Within hybrid DFT (HSE06), CuTi3 (Immm, #71) (remark: doubtful: it relaxed to a cell whose proportions differ from the given one's by over 8%) is found to have a cell volume per atom of 15.8 Å^3/atom. Measurements on CuTi3 (P4/mmm) find a volume of 15.53 Å³/atom (diffraction). Within DFT (LDA), Cd2PbSeTe2 (Cm, #8) (uniaxial ε_[010] = +1.5%, ε⊥ = 0) is found to have a ΔE vs. the undeformed cell of 1.175 meV atom⁻¹ and a uniaxial stress (+ tensile, − compressive) of 0.828 GPa.